Calculated properties

Q: What does HSEsol give for LiNbI<sub>2</sub>Br<sub>4</sub> (P1, No. 1)?
A: The volume is 31.6 Å³/atom.

Task: estimate the r2SCAN+rVV10 result for CsK2P (F-43m).
Answer: volume 34.1 Å³/atom

Task: estimate the r²SCAN result for CrMn (P4/nmm).
Answer: volume 14.1 Å³/atom

Task: estimate the GGA-PBE result for H<sub>6</sub>Si<sub>5</sub>O<sub>7</sub> (C2, No. 5).
Answer: volume 17.9 Å³/atom

Q: What does r2SCAN+rVV10 give for CaCuAlP2 (P3m1)?
A: The volume is 18.3 Å³/atom.

Task: estimate the r²SCAN result for WRu<sub>3</sub>Ga<sub>2</sub> (Cmcm, No. 63) (non-spin-polarized).
Answer: volume 14.0 Å³/atom

Q: What does r²SCAN give for K<sub>2</sub>NaInBr<sub>4</sub> (P4/mmm, No. 123)?
A: The volume is 34.2 Å³/atom.

Q: What does r2SCAN+rVV10 give for TlIBr<sub>2</sub> (R-3m, No. 166)?
A: The volume is 45.1 Å³/atom.

Task: estimate the r2SCAN+D4 result for (PH4)(HF2) (P-421m).
Answer: volume 9.2 Å³/atom

Q: What does r²SCAN give for Mg<sub>3</sub>Ni<sub>5</sub>Ga<sub>2</sub>H<sub>3</sub> (Amm2, No. 38)?
A: The volume is 10.7 Å³/atom.

Task: estimate the GGA-PBE result for titanium diselenide (P-3m1, No. 164) (non-spin-polarized).
Answer: volume 24.4 Å³/atom
In experiments on TiSe2 (P-3m1), the volume is 21.60 Å³/atom (diffraction).

Task: estimate the r²SCAN result for RbCu2Br3 (Cmcm).
Answer: volume 28.5 Å³/atom

Task: estimate the GGA-PBE result for Rb<sub>2</sub>NiFeO<sub>4</sub> (I-4, No. 82).
Answer: volume 16.9 Å³/atom

Q: What does r2SCAN+rVV10 give for Ac2TeI2 (R-3m)?
A: The volume is 41.8 Å³/atom.

Q: What does GGA-PBE give for PrMgZn<sub>2</sub> (Fm-3m, No. 225)?
A: The volume is 21.6 Å³/atom.

Q: What does r²SCAN give for NaLaGe (P-62m, No. 189)?
A: The volume is 26.7 Å³/atom.

Q: What does GGA-PBE give for Rb2Au3 (Immm)?
A: The volume is 30.5 Å³/atom.
Measurements on Rb2Au3 (Immm) find a volume of 28.51 Å³/atom (diffraction).

Task: estimate the r2SCAN+U result for Co<sub>2</sub>Mn<sub>3</sub>O<sub>8</sub> (P6<sub>3</sub>mc, No. 186).
Answer: volume 10.2 Å³/atom
Measurements on Co2Mn3O8 (Pmn21) find a volume of 10.16 Å³/atom (diffraction).

Task: estimate the HSE result for K<sub>4</sub>MgCr<sub>2</sub>F<sub>11</sub> (C2/c, No. 15).
Answer: volume 15.2 Å³/atom

Q: What does r²SCAN give for barium selenite (P2<sub>1</sub>/m, No. 11)?
A: The volume is 17.5 Å³/atom.

Q: What does HSE give for coesite-type beryllium fluoride?
A: The volume is 10.4 Å³/atom.
Experimentally, BeF2 (P6222) has a volume of 12.43 Å³/atom (diffraction).

Task: estimate the r²SCAN result for LaNi<sub>4</sub>PdAs<sub>3</sub> (Cmcm, No. 63).
Answer: volume 15.6 Å³/atom

Task: estimate the r2SCAN+rVV10 result for scheelite-type sodium bismuth tungstate (I-4, No. 82).
Answer: volume 13.0 Å³/atom

Task: estimate the r²SCAN result for Hg3Ga6S11 (P1).
Answer: volume 23.6 Å³/atom

Task: estimate the r²SCAN result for NaCu2F6 (P41).
Answer: volume 14.3 Å³/atom

Q: What does r2SCAN+U give for Sr<sub>2</sub>Co<sub>2</sub>O<sub>5</sub> (Amm2, No. 38)?
A: The volume is 13.4 Å³/atom.
Experiment gives Sr2Co2O5 (Ima2) a volume of 13.36 Å³/atom (diffraction).

Q: What does r²SCAN give for Hf<sub>5</sub>Si<sub>3</sub>N (P6<sub>3</sub>/mcm, No. 193)?
A: The volume is 16.2 Å³/atom.

Q: What does r2SCAN+rVV10 give for Cr<sub>3</sub>TeCl<sub>7</sub> (P3m1, No. 156)?
A: The volume is 23.5 Å³/atom.

Q: What does r²SCAN give for strontium-intercalated graphite (SrC<sub>6</sub>)?
A: The volume is 11.4 Å³/atom.

Task: estimate the r2SCAN+U result for La<sub>2</sub>MnAlO<sub>6</sub> (Pmc2<sub>1</sub>, No. 26).
Answer: volume 11.5 Å³/atom

Q: What does r2SCAN+U give for BaMnO2Cl (Cmcm)?
A: The volume is 20.7 Å³/atom.

Q: What does r2SCAN+rVV10 give for LaThPSe<sub>3</sub> (Pc, No. 7)?
A: The volume is 24.8 Å³/atom.